Computed values

Task: estimate the DFT (r2SCAN) result for Rb2LiVO4 [Cmc21].
Answer: density 3.61 g/cm³, energy above competing phases -21 meV/atom and cohesive energy 4.83 eV/atom

Experimentally, ThIr2 (Fd-3m) has a volume of 18.73 Å³/atom (diffraction).
Q: What does DFT (r2SCAN) give for ThIr<sub>2</sub> [#227]?
A: The volume is 18.8 Å³/atom.

Q: What does diffusion Monte Carlo on cohesion (with LDA's fixed nodes) give for SbSeI [P3m1]?
A: The cohesive energy by diffusion Monte Carlo is 2.41 eV per atom.

Q: What does DFT (r2SCAN) give for Mg<sub>2</sub>ScCr<sub>3</sub>S<sub>8</sub> [#166]?
A: The spin polarisation of a current along its best direction is 0.0 %, the largest altermagnetic splitting is 0.00 eV and the mean altermagnetic splitting is 0.000 eV.

When MnO(OH) (Pnma) is measured, the volume is 8.72 Å³/atom (diffraction).
Task: estimate the r2SCAN+U result for MnO(OH) [P212121].
Answer: volume 8.3 Å³/atom

Task: estimate the r2SCAN+rVV10 result for Tl2HgGeO4 [I-42m].
Answer: volume 16.8 Å³/atom

Q: What does DFT (r2SCAN) give for Na<sub>2</sub>ZnTiO<sub>4</sub> [#20]?
A: The electronic permittivity by r2SCAN is 3.05.

Q: What does DFT (r2SCAN) give for TiNbBe3Al [P63mc]?
A: The volume is 12.4 Å³/atom.

Q: What does DFT (r2SCAN) give for Cs<sub>2</sub>PtBrCl<sub>3</sub> [#38]?
A: The magnetic moment is 0.00 μB/atom.

Q: What does r2SCANh give for Ca<sub>2</sub>TiO<sub>4</sub> [#62]?
A: The magnetic moment is 0.00 μB/atom.

Q: What does DFT-PBE give for rocksalt scandium monocarbide?
A: The formation energy is -0.15 eV/atom.

Experimentally, NiP2 (C2/c) has a density of 4.576 g/cm³ (x-ray).
Task: estimate the DFT-PBE result for nickel diphosphide (NiP<sub>2</sub>) [#14].
Answer: density 4.87 g/cm³, energy above competing phases 2 meV/atom, cohesive energy 4.31 eV/atom and states at Fermi level 0.10 per eV per atom

Task: estimate the r2SCAN+U result for CaCo<sub>2</sub>O<sub>4</sub> [#59].
Answer: density 4.93 g/cm³ and energy above competing phases -36 meV/atom

Q: What does DFT (r2SCAN) give for Rb2HfIrO6 [Fm-3m]?
A: The density is 8.02 g/cm³, the cohesive energy is 5.20 eV/atom and the states at Fermi level is 0.105 per eV per atom.

Task: estimate the r2SCAN+rVV10 result for CsTl<sub>4</sub>BrF<sub>4</sub> [#65].
Answer: magnetic moment 0.00 μB/atom

Q: What does DFT (r2SCAN) give for Rb<sub>3</sub>BiF<sub>6</sub> [#148]?
A: The density is 4.06 g/cm³, the energy above competing phases is 19 meV/atom and the cohesive energy is 3.80 eV/atom.